Simulation summary

Task: estimate the DFT-PBEsol result for AlSc2SiZr (P4/mmm).
Answer: volume per atom 23.4 Å³ per atom

Q: What does DFT-HSE06 give for AlGa4InRb4 (Imm2)?
A: The volume per atom is 31.8 Å³ per atom.

Task: estimate the DFT-r2SCAN result for PdAsO4 (I41md).
Answer: volume per atom 10.5 Å³ per atom

Q: What does PET-MAD-S 1.6 (machine-learned potential) give for AlAs2Ga4InN4 (P1)?
A: The volume per atom is 14.8 Å³ per atom.

Task: estimate the r²SCAN+rVV10 result for Hf3MnSc3Te2 (P-62m) (remark: doubtful).
Answer: volume per atom 21.5 Å³ per atom

Task: estimate the PET-OMat-S (machine-learned potential) result for FeIn3 (P42/mnm).
Answer: volume per atom 21.2 Å³ per atom

Q: What does DFT-HSE06 give for HfOSc3 (Cm)?
A: The volume per atom is 19.1 Å³ per atom.

Task: estimate the DFT-r2SCAN result for Ag4GeSb3 (Pm-3m).
Answer: volume per atom 22.8 Å³ per atom

Task: estimate the DFT-PBEsol result for HgCoS2 (R-3m).
Answer: volume per atom 17.7 Å³ per atom

Task: estimate the DFT-PBEsol result for Mg3ZrAu2 (Pmc21).
Answer: volume per atom 18.9 Å³ per atom

Q: What does DFT-HSE06 give for Cd2GeP4Si (I-4)?
A: The volume per atom is 21.8 Å³ per atom.

Task: estimate the DFT-PBEsol result for CoLa4Pd (P2/m).
Answer: volume per atom 28.9 Å³ per atom

Q: What does DFT-PBEsol give for Al3CoNiRh (P3m1)?
A: The volume per atom is 12.1 Å³ per atom.

Task: estimate the r²SCAN+D3(BJ) result for Ba5Mg (P4/mmm).
Answer: volume per atom 57.3 Å³ per atom

Q: What does DFT-PBEsol give for Pd7In (I4/mmm)?
A: The volume per atom is 15.1 Å³ per atom.

Task: estimate the DFT-r2SCAN result for Co6Nb5Ta2 (R-3m).
Answer: volume per atom 14.1 Å³ per atom

Q: What does SCAN+rVV10 give for Sc6AlGaO (F-43m)?
A: The volume per atom is 18.7 Å³ per atom.

Q: What does DFT-PBEsol give for AlMo6 (C2/m)?
A: The volume per atom is 15.2 Å³ per atom.

Q: What does DFT (LDA) give for NaZn2AlSeS3 (Cm)?
A: The volume per atom is 20.9 Å³ per atom.

Q: What does DFT-PBEsol give for sodium lutetium sulfide (I4_1/amd)?
A: The volume per atom is 20.6 Å³ per atom.
Experiment gives NaLuS2 (R-3m) a volume of 21.69 Å³/atom (300 K, diffraction).

Q: What does DFT-r2SCAN give for Ba8Mg (I4/mmm)?
A: The volume per atom is 58.8 Å³ per atom.

Q: What does DFT-PBEsol give for Co4GaSc5 (P4/mmm)?
A: The volume per atom is 15.3 Å³ per atom.

Task: estimate the DFT-r2SCAN result for PdPtNi3 (Pm).
Answer: volume per atom 12.7 Å³ per atom

Q: What does DFT-r2SCAN give for CrFeTa2 (Pm-3m)?
A: The volume per atom is 14.4 Å³ per atom.